{"formula": "hexagonal ZrCl3", "sg": "P63/mcm", "xc": "DFT-PBEsol", "atomic volume [Å³ per atom]": 29.4, "lab value": "ZrCl3 (C2/m): volume 40.84 Å³/atom (diffraction)"}
{"formula": "AlTa4C3 MAX phase", "xc": "vdW-DF-cx", "remark": "the same as without the splitting, since it is a metal in vdW-DF-cx", "highest Γ-point phonon frequency including LO-TO splitting [1/cm]": 722}
{"formula": "monoclinic GdNO5H2", "sg": "P21", "xc": "HSE06+D3", "remark": "in its own antiferromagnetic order", "magnetic moment per atom [μB per atom]": 0.00}
{"formula": "cadmium thiogallate (Ga2CdS4)", "case": "single point on the r2SCAN geometry", "xc": "r2SCANh", "calculated energy band gap [eV]": 3.34, "lab value": "band gap 3.44 eV (defect chalcopyrite, 298 K)"}